With hybrid DFT (HSE06), we obtain for the (001) surface of K2NiF4 in I4/mmm (6.5 Å film) (remark: not the ground state; doubtful) a computed band gap of 5.30 eV.
With DFT-PBEsol, we obtain for MgYHgTl in F-43m a formation energy from the elements of -0.44 eV/atom.
Calculations on a neutral missing Ge atom in Rb<sub>2</sub>GeCl<sub>4</sub>Br<sub>2</sub> in I4/mmm (36-atom supercell, elemental reference states) with GAM (remark: doubtful: it includes the strain energy of another functional's geometry) yield an E<sub>f</sub> of 6.25 eV.
With PET-MAD-S 1.6 (machine-learned potential), we obtain for Sr<sub>3</sub>SiCl<sub>2</sub> in Immm a formation energy from the elements of -1.65 eV/atom.
Calculations on the (010) face of copper indium disulfide (CuInS<sub>2</sub>) in Pna2<sub>1</sub> (15.5 Å thick layer) with DFT-PBEsol yield a computed band gap of 0.46 eV. Measurements on bulk CuInS2 (chalcopyrite, I-42d) find a band gap of 1.55 eV (single crystal, 4.2 K, photoluminescence).
Calculations on TiPo in P63/mmc with hybrid DFT (HSE06) yield a computed band gap of 0.00 eV.
With DFT-PBEsol, we obtain for a neutral Ga vacancy in Ca5MgGa2 in Fmmm (32-atom cell, from the pure elements) an E<sub>f</sub> of 1.28 eV.
Calculations on the Cu<sub>2</sub>AgMg(100) surface in I4/mmm (7.7 Å thick layer) with r2SCAN+SOC (remark: doubtful: the k-mesh, or the interpolation on it, may be too coarse) yield a work function φ of 3.97 eV.
With DFT-PBEsol, we obtain for substitutional Co on the Si site in Cu<sub>2</sub>SiS<sub>3</sub> in Cmc2<sub>1</sub> (25% Co doping) (remark: doubtful: the moment doesn't fit the electron count, so bands are partly filled on this k-mesh) a net spin magnetization integrated over the cell of 1.437 μ_B and a largest single-site spin moment (m<sub>max</sub>) of 1.117 μ_B.
Calculations on a neutral Al vacancy (site 2 of 2) in ScAl2Si in I-4m2 (36-atom cell, from the pure elements) with PET-MAD-S 1.6 (machine-learned potential) yield an E<sub>f</sub> of 1.53 eV.
Calculations on PtRhGe in F-43m with optB86b-vdW yield a volume of 16.2 Å^3/atom.
Calculations on SrSe3 in P-421m with DFT-PBEsol (remark: doubtful) yield a harmonic mean of the directional hole effective masses of 0.924 m_0.
With hybrid DFT (HSE06), we obtain for PtSn<sub>2</sub>Se<sub>6</sub> in P-31m a computed minimum direct band gap of 1.720 eV.
Calculations on a neutral missing Zn atom (next to 4 Al and 8 Zn) in AlZn<sub>3</sub> in P4/mmm (Al-rich environment, 32 atoms per supercell) with BLYP (remark: doubtful: it includes the strain energy of another functional's geometry) yield an E<sub>f</sub> of -0.47 eV.
With hybrid DFT (HSE06), we obtain for a neutral missing Ge atom (site 1 of 2) in Ir<sub>4</sub>LaSrGe<sub>4</sub> in P4/mmm (30-atom supercell, elemental reference states) (remark: doubtful: it includes the strain energy of another functional's geometry) an E<sub>f</sub> of 3.09 eV.
With SCAN+rVV10, we obtain for Ti<sub>2</sub>ZrHfAs<sub>2</sub> in Cmcm a density of states within about 0.4 eV of the Fermi energy of 0.530 states/eV per atom and a mixing enthalpy with respect to I4/mmm ZrTiAs and I4/mmm HfTiAs of 1.874 meV atom⁻¹.
With WC, we obtain for the (100) surface of MoP2 in Cmc21 (9.4 Å film) (remark: doubtful: it includes the strain energy of another functional's geometry) a γ<sub>surf</sub> of 2.49 J m-2.
Calculations on InCdTlBr<sub>6</sub> in P312 with DFT (LDA) yield a harmonic mean of the directional hole effective masses of 0.822 m_0.
Calculations on the (100) surface of Ru3CoAl4 in I4/mmm (4.2 Å film) with r2SCAN+rVV10 yield a density of states within about 0.2 eV of the Fermi energy of 0.692 states/eV per atom, a spin polarisation near the Fermi level of -17.98 % and a largest single-site spin moment (m<sub>max</sub>) of 1.710 μ_B.
Calculations on Au2Ag7PdSn2 in Cm with MACE-MPA-0 (machine-learned potential) yield a formation energy from the elements of -0.06 eV/atom.
Calculations on the Al<sub>2</sub>In<sub>3</sub>P<sub>4</sub>As(100) surface in Imm2 (8.1 Å thick layer) with DFT (r2SCAN) yield a γ<sub>surf</sub> of 0.78 J m-2.
Calculations on a neutral In vacancy in Ag9In2Bi in P4/mmm (24-atom cell, from the pure elements) with r2SCAN+SOC (remark: doubtful: it includes the strain energy of another functional's geometry) yield an E<sub>f</sub> of 1.00 eV.
Calculations on substitutional Ru on the Cd site in chalcopyrite cadmium tin diarsenide (1/8 substitution) with hybrid DFT (HSE06) yield a computed widest band gap in the vicinity of the Fermi level of 0.276 eV and a computed E<sub>LUMO</sub> − E<sub>HOMO</sub> of 0.000 eV. As measured, undoped CdSnAs2 (chalcopyrite, I-42d) has a band gap of 0.26 eV.
With vdW-DF3-opt2, we obtain for As substituting for Te (next to 3 Sb) in a sheet of ScSbSe2Te (1 in 6) (remark: doubtful: it includes the strain energy of another functional's geometry) a substitution energy of 0.49 eV.